DFT results

When AlBN2 [C2/m] (at 3 GPa) is calculated with r²SCAN+rVV10, the calculated smallest direct gap is 3.445 eV. When Bi2Te3 [R-3m] is calculated with PET-OMat-S+D3(BJ) (machine-learned potential), the volume is 33.8 Å³ per atom. Measurements on it find a volume of 33.87 Å³/atom (diffraction). We ran PET-OMat-S (machine-learned potential) on GeIrPt3Si3 [Pm] and found that its volume is 15.4 Å³ per atom. We ran HSE06@PBE on an atomically thin sheet of MoTe2 and found that its calculated smallest direct gap is 1.487 eV. We ran rev-vdW-DF2 on CdSe2Zn [P4mm] and found that its calculated band gap is 0.00 eV. As measured, CdSe2Zn (alloy, F-43m) has a band gap of 2.1 eV (experimental value quoted from Adachi's 2009 compilation). When Cu2ZnSnO4 [P4mm] (at 6 GPa) is calculated with r²SCAN+D3(BJ) (remark: doubtful: the cell's symmetry or starting geometry may have kept it from a lower structure), the density of states within about 0.2 eV of the Fermi level is 0.326 states/eV per atom. When Au4FP [P-43m] is calculated with PBEsol, the lowest optical phonon at the zone centre (negative if imaginary) is -25.17 cm⁻¹. When FeIr3 [Pm-3m] is calculated with revPBE (remark: not the ground state; doubtful), the mean Fermi velocity is 3.091 10⁵ m/s. We ran r2SCAN on IrAgCuIn [Pmmm] (-2.25% biaxial strain in the (001) plane) and found that its density of states within about 0.2 eV of the Fermi level is 0.260 states/eV per atom, its mean Fermi velocity is 7.034 10⁵ m/s, its energy relative to the unstrained cell is 14.07 meV/atom and its mean in-plane stress, positive in tension is -6.510 GPa. When Al2CoIr [Pmma] is calculated with PET-OMat-S (machine-learned potential), the formation energy is -0.58 eV per atom. We ran CHGNet 0.3.0 (machine-learned potential) on NiCu3 [R-3m] (+1% biaxial strain in the (0001) plane) and found that its energy relative to the unstrained cell is 1.945 meV/atom and its mean in-plane stress, positive in tension is 2.590 GPa. We ran r2SCAN on AlB2-type B2Zr [P6/mmm] and found that its calculated band gap is 0.00 eV. When AlB2GaN4 [Amm2] (ε_[001] = +1%, uniaxial) is calculated with PBEsol, the lattice constant a is 2.797 Å, the lattice constant b is 5.588 Å, the lattice constant c is 8.436 Å, the density is 4.391 g/cm³, the mean distance to the nearest neighbour is 1.695 Å and the shortest distance from Al to its first shell of neighbours is 1.856 Å. We ran optB88-vdW on NaO3P [R3m] and found that its mean electron effective mass is 0.57 electron masses. We ran PBE on O2Si [Fd-3m] (ε_[001] = +1.2%, uniaxial) and found that its energy relative to the unstrained cell is 0.632 meV/atom and its uniaxial stress, positive in tension is 0.999 GPa. When Al2BiO6Ti [R3] is calculated with revPBE (remark: doubtful: it includes the strain energy of another functional's geometry), the formation energy is -2.15 eV per atom.